| Compound | Space group | System | Method | Atomic volume [Å³ per atom] | expt. |
|---|---|---|---|---|---|
| In2Sc3Y2N7 | #160 | - | HSE | 12.5 | - |
| Au2BaO4 | #88 | under uniaxial strain of +2.4% in the [001] direction | PET-OMAD-S+D3(BJ) (machine-learned potential) | 14.7 | unstrained Au2BaO4 (I41/a): volume = 15.14 Å³/atom (diffraction) |
| CuY2Mg | #65 | - | r2SCAN+rVV10 | 24.2 | - |
| Ti4Fe | I4/m | +1.6% biaxial strain in the (001) plane | EAM (force field) | 16.3 | - |